| Crystal | Symmetry | System | Theory | Average volume per atom [Å³/atom] | experimental value |
|---|---|---|---|---|---|
| 2H-LiTaS2 | - | uniaxial [1-100] strain of -1.5% | PET-OMAD-S (machine-learned potential) | 15.2 | - |
| KGaOSe | #25 | - | LDA | 21.6 | - |
| Ti3TaCoAl5 | #99 | - | r²SCAN | 15.2 | - |
| Ni2BC | #6 | - | r²SCAN | 8.0 | - |
| Ba2SrSn2O7 | I4/mmm | at 15 GPa | rigid-ion Morse (force field) | 13.7 | - |
| Ta2Pt2SiGe | Pm | - | MACE-MPA-0 (machine-learned potential) | 16.2 | - |
| ZrSnPtS6 | #156 | - | HSE06+D3 | 21.6 | - |
| Ag2Zn3Al3 | #155 | - | PET-OMat-S (machine-learned potential) | 16.4 | - |
| MgLa2SiO6 | #148 | - | PBEsol+D3 | 10.9 | - |
| ScAg2GaS4 | C2 | C2 order | r²SCAN | 22.8 | - |
| HgZn4S2Te3 | Cm | -0.75% biaxial strain in the (001) plane | Stillinger-Weber (force field) | 25.6 | - |
| SnGe6Si | Amm2 | - | PBEsol | 23.9 | - |
| Zr12In2BiSb | #202 | - | PET-MAD-S 1.6 (machine-learned potential) | 22.7 | - |
| Cu3FePdNi3 | #99 | - | SevenNet-l3i5 (machine-learned potential) | 11.9 | - |
| AlB2-type tantalum diboride | - | uniaxial [11-20] strain of +1.2% | MS2 | 9.1 | unstrained TaB2 (P6/mmm): volume = 8.98 Å³/atom (diffraction) |
| NbZrPt2S8 | #12 | - | rVV10 | 20.5 | - |